Calculated properties

| formula | symmetry | case | lab value | theory | result |
|---|---|---|---|---|---|
| YTaN2O | Fmmm | on the lattice of LaTaN2O | unstrained YTaN2O (alloy, Pnma): band gap = 2.1 eV (diffuse reflectance) | hybrid DFT (HSE06) | calculated smallest direct gap 2.009 eV; hole mass (harmonic mean over directions) 0.402 m_e |
| Zr2Ti3Ge4 | P21/c | +2.4% biaxial strain in the (001) plane | - | PET-OMat-S (machine-learned potential) | volume 18 Å³/atom |
| C₆H₈O₄ | P1, no. 1 | P = 4 GPa | - | MVS | calculated band gap 3.5 eV |
| TaWSi₂C₄ | P3m1, no. 156 | - | - | PET-OMAD-S (machine-learned potential) | volume 12 Å³/atom |